Computed values

formula	symmetry	case	observed	theory	remark	result
Co2Pt	C2/m, No. 12	-	-	r2SCAN	-	Co 3d PDOS per atom integrated over occupied states 7.7; mean energy of the filled cobalt 3d states measured from the Fermi level -3.12 eV; Pt 5d PDOS per atom integrated over occupied states 9.0; mean energy of the filled platinum 5d states measured from the Fermi level -3.85 eV
Nd2Co2SiC	Immm	-	-	r2SCAN	-	rigidity modulus 39.8 GPa; Young modulus 106 GPa; ν 0.34; crystal density 6.97 g/cm3; bulk modulus B 104 GPa; A^U 1.9
Ti4W2C3P3	C2/c, No. 15	-	-	r2SCAN	-	volume 12.5 A^3/atom
Mg2Ga2Se3S2	P-3m1, No. 164	-	-	r2SCAN+rVV10	-	splitting of the top two valence bands 0.00 eV
GdScGe	I4/mmm, No. 139	-	-	r2SCAN	-	reflectivity (450 nm) 43 %; reflectivity (550 nm) 48 %; reflectivity (633 nm) 50 %; reflectivity (650 nm) 49 %
SrAgScSe3	P2_1/m, No. 11	-	-	r2SCAN	-	stiffness coefficient c44 28.5 GPa; stiffness coefficient c55 22.3 GPa; stiffness coefficient c66 38.5 GPa; stiffness coefficient c15 -9.5 GPa; stiffness coefficient c25 1.7 GPa; stiffness coefficient c35 4.4 GPa
La3SnN2	Pmmn, No. 59	-	-	r2SCAN+rVV10	-	La 5d PDOS at E_F (states/eV/La atom) 0.19; La 4f PDOS at E_F (states/eV/La atom) 0.077; Sn 5s PDOS at E_F (states/eV/Sn atom) 0.017; Sn 5p PDOS at E_F (states/eV/Sn atom) 1.68; N 2p PDOS at E_F (states/eV/N atom) 0.23
tungsten diboride	R-3m, No. 166	-	WB2 (P6/mmm): volume = 8.03 Å³/atom (diffraction)	r2SCAN	-	volume 9.5 A^3/atom
K3UO4	P2/c	-	-	r2SCAN+U	-	effective mass of electrons at an angle of 2° to the crystallographic c axis 5.4 m_e
(C4H4N2)(C6H2O4Cl2)	P-1, No. 2	-	-	r2SCAN+rVV10	-	principal component of the electric field gradient at the nitrogen site -9.15 ×10²¹ V/m²; asymmetry parameter η of the N EFG tensor 0.47; N quadrupolar coupling magnitude 4.52 MHz; frequency of the uppermost N NQR line 3.92 MHz; principal component of the electric field gradient at the chlorine site 36.2 ×10²¹ V/m²; asymmetry parameter η of the Cl EFG tensor 0.14
La3ScSb4	P2/c, No. 13	-	-	r2SCAN+rVV10	-	average net Bader charge per La atom 1.57 e; average net Bader charge per Sc atom 1.62 e; average net Bader charge per Sb atom -1.59 e
Rb2CaZrSe4	P2/m, No. 10	-	-	r2SCAN+rVV10	-	volume 29.1 A^3/atom
ThCr2Si2-type NdCo2P2	-	-	-	r2SCAN	-	mean atoms-in-molecules (AIM) basin volume for Nd 17.8 Å^3; mean atoms-in-molecules (AIM) basin volume for Co 11.3 Å^3; mean atoms-in-molecules (AIM) basin volume for P 16.9 Å^3
Rb4Cd2PbSn	Amm2, No. 38	-	-	r2SCAN shifted to the HSE06 gap+SOC	-	refractive index along the a axis at 589 nm 4.16; refractive index n_b at 589 nm 2.40; c-axis refractive index at 589 nm 4.31
Fe3Co	P-1, No. 2	-	-	r2SCAN	-	stiffness coefficient c11 314 GPa; stiffness coefficient c12 141 GPa; stiffness coefficient c13 121 GPa; stiffness coefficient c22 344 GPa; stiffness coefficient c23 110 GPa; stiffness coefficient c33 369 GPa
V6IrGe	Pm-3	-	-	r2SCAN	-	Ge 4p PDOS per atom integrated over occupied states 3.2; mean energy of the filled germanium 4p states measured from the Fermi level -3.99 eV
Y4Co3Zn	Pmm2, No. 25	-	-	r2SCAN	-	average net Bader charge per Y atom 1.46 e; average net Bader charge per Co atom -1.49 e; average net Bader charge per Zn atom -1.38 e
Y2Ru2Zn15	R-3m, No. 166	-	-	r2SCAN	-	reflectivity (450 nm) 56 %; reflectivity (550 nm) 64 %; reflectivity (633 nm) 64 %; reflectivity (650 nm) 64 %
Ti4SnBiN2	P-6m2, No. 187	-	-	r2SCAN	-	volume 15.0 A^3/atom
Sc3Te2	Pnma, No. 62	-	-	r2SCAN	-	Sc 3d PDOS per atom integrated over occupied states 2.1; mean energy of the filled scandium 3d states measured from the Fermi level -1.75 eV; Te 5s PDOS per atom integrated over occupied states 1.7; mean energy of the filled tellurium 5s states measured from the Fermi level -12.75 eV; Te 5p PDOS per atom integrated over occupied states 4.5; mean energy of the filled tellurium 5p states measured from the Fermi level -4.49 eV
orthorhombic PrNiO3	-	-	-	HSE06	4f moments left out	maximum absolute local magnetic moment on Ni (atomic-sphere integration) 1.19 μB
C12H24N3O12Sm	R3, No. 146	-	-	r2SCAN+rVV10 shifted to the HSE06 gap	-	ordinary-ray index of refraction at a wavelength of 589 nm 1.62; c-axis refractive index at 589 nm 1.66
Ni6GeAs	P4/mmm	-	-	r2SCAN	-	NN Ni–Ni separation 2.49 angstrom; shortest Ni–As bond length 2.50 angstrom; shortest Ni–Ge bond length 2.50 angstrom
Sr6In2Ga	Fmmm	-	-	r2SCAN	-	stiffness coefficient c11 43.8 GPa; stiffness coefficient c12 13.3 GPa; stiffness coefficient c13 7.9 GPa; stiffness coefficient c22 27.9 GPa; stiffness coefficient c23 13.2 GPa; stiffness coefficient c33 44.8 GPa
SrPuN2	R-3m, No. 166	-	-	r2SCAN	-	average net Bader charge per Sr atom 1.42 e; average net Bader charge per Pu atom 1.97 e; average net Bader charge per N atom -1.69 e
NbMnNi	Imma, No. 74	-	-	r2SCAN	-	volume 13.7 A^3/atom
CsRb2ZrCl8	P2/m, No. 10	-	-	r2SCAN+rVV10 shifted to the HSE06 gap	-	refractive index along the a axis at 589 nm 1.38; refractive index n_b at 589 nm 1.76; index of refraction at 589 nm for light polarized perpendicular to the ab-plane 1.76
Mg5PtAu4	P4/mmm, No. 123	-	-	r2SCAN	-	plasma frequency 7.85 eV; root-mean-square Fermi velocity 12.1 ×10⁵ m/s; ρλ 10.0 ×10⁻¹⁶ Ω m²; lowest plasma frequency ω_p 7.48 eV; largest principal plasma frequency 8.02 eV; resistivity scaling figure of merit ρλ for the best axis 9.44 ×10⁻¹⁶ Ω m²
YbPdSn2	Cmcm, No. 63	-	-	r2SCAN	-	principal component of the electric field gradient at the palladium site -1.74 ×10²¹ V/m²; asymmetry parameter η of the Pd EFG tensor 0.77; Pd quadrupolar coupling magnitude 27.8 MHz; frequency of the uppermost Pd NQR line 7.63 MHz; principal component of the electric field gradient at the tin site 13.9 ×10²¹ V/m²; asymmetry parameter η of the Sn EFG tensor 0.60
NaLiNbCl6	P-31c	-	-	r2SCAN+rVV10 shifted to the HSE06 gap	-	static refractive index n(0) 1.90; clamped-ion dielectric permittivity ε(∞) 3.63; refractive index n (λ = 589 nm) 1.75; Δn(λ → ∞) 0.052; 589 nm birefringence 0.221; direct optical absorption onset E_onset at 1 μm⁻¹ 1.64 eV
Zn9Ga2Al	P4/mmm	-	-	r2SCAN	elastically unstable	stiffness coefficient c11 156 GPa; stiffness coefficient c12 50.4 GPa; stiffness coefficient c13 49.0 GPa; stiffness coefficient c33 153 GPa; stiffness coefficient c44 -8.9 GPa; stiffness coefficient c66 -2.8 GPa
PdRhIrO6	P-31c, No. 163	193Ir Mössbauer spectrum	-	r2SCAN	-	isomeric shift of iridium referred to Ir metal -0.10 mm/s